Simulation summary

Crystal & Symmetry & System & measured & Functional & Result \\
\hline
Pr2Ni8As & Amm2 & - & - & DFT (PBE) & unit-cell edge length a 3.974 Å; b-axis length 16.69 Å; c 4.960 Å \\
Ge2Sc2Te5 & P-3m1 & +3% uniaxial strain along [1-100] & - & rVV10 & unit-cell edge length a 4.324 Å; c 17.10 Å; crystallographic density D_x 5.333 g/cm³; average nearest-neighbour interatomic distance 2.962 Å; shortest Ge–neighbor distance in the first coordination shell 3.018 Å; maximum distance from Ge to its first-shell neighbors 3.072 Å \\
SiCO4 & P2, monoclinic & biaxially strained by +4.5% in the (001) plane & - & DFT (PBEsol) & unit-cell edge length a 5.174 Å; b-axis length 4.575 Å; c 7.748 Å; crystallographic density D_x 2.828 g/cm³; average nearest-neighbour interatomic distance 1.449 Å; shortest Si–neighbor distance in the first coordination shell 1.611 Å \\
NbW2S5Se & - & 2D sheet, uniaxial ε = -1.5% along the shortest lattice translation & - & DFT (PBE) & unit-cell edge length a 3.224 Å; b-axis length 17.08 Å; average nearest-neighbour interatomic distance 2.436 Å; separation of the outermost nuclei along the surface normal 3.307 Å; shortest S–neighbor distance in the first coordination shell 2.413 Å; maximum distance from S to its first-shell neighbors 2.488 Å \\
corundum-type indium oxide & R-3c, rhombohedral & pressurized to 2 GPa & In2O3 (R-3c) at ambient pressure: a = 5.483, c = 14.493 Å (powder XRD); In2O3 (corundum type, R-3c) at ambient pressure: density 7.31 g/cm³ (calculated from cell) & DFT (PBEsol) & unit-cell edge length a 5.503 Å; c 14.46 Å; crystallographic density D_x 7.296 g/cm³; average nearest-neighbour interatomic distance 2.124 Å; In-site bond length averaged over the 6 nearest neighbours 2.188 Å \\
Ti4Ni3P8 & P-4m2 & -0.8% biaxial strain in the (001) plane & - & DFT (PBE) & unit-cell edge length a 3.455 Å; c 17.03 Å; crystallographic density D_x 5.027 g/cm³; average nearest-neighbour interatomic distance 2.378 Å; shortest Ni–neighbor distance in the first coordination shell 2.175 Å; maximum distance from Ni to its first-shell neighbors 2.443 Å \\
ordered In0.5Ga1.5O3 & Cm, monoclinic & biaxially strained by +1% in the (010) plane & - & DFT (PBEsol) & unit-cell edge length a 12.72 Å; b-axis length 3.121 Å; c 6.001 Å; crystallographic density D_x 6.005 g/cm³; average nearest-neighbour interatomic distance 1.895 Å; shortest In–neighbor distance in the first coordination shell 2.111 Å \\
Bi2SSeTe & - & 2D sheet & - & DFT (PBEsol) & unit-cell edge length a 4.158 Å; average nearest-neighbour interatomic distance 2.878 Å; separation of the outermost nuclei along the surface normal 7.122 Å \\
ordered W0.25Mo0.75S1.5Se0.5 & P3m1, trigonal & - & - & PBE+D3(BJ) & unit-cell edge length a 3.179 Å; c 24.49 Å; crystallographic density D_x 6.366 g/cm³; average nearest-neighbour interatomic distance 2.423 Å; shortest S–neighbor distance in the first coordination shell 2.398 Å; maximum distance from S to its first-shell neighbors 2.413 Å \\
KFeTe2 & C2/c, monoclinic & biaxially strained by -1.5% in the (010) plane & - & DFT (PBE) & unit-cell edge length a 7.684 Å; b-axis length 12.84 Å; c 5.843 Å; crystallographic density D_x 4.382 g/cm³; average nearest-neighbour interatomic distance 2.789 Å; shortest Fe–neighbor distance in the first coordination shell 2.533 Å \\
EuFe4Ge2 & P42/mnm & - & - & PBE+U & unit-cell edge length a 8.013 Å; c 3.443 Å \\
LaCoAl2 & Cmmm & - & - & DFT (PBE) & unit-cell edge length a 4.269 Å; b-axis length 18.03 Å; c 4.230 Å; crystallographic density D_x 5.136 g/cm³; average nearest-neighbour interatomic distance 2.653 Å; shortest Al–neighbor distance in the first coordination shell 2.458 Å \\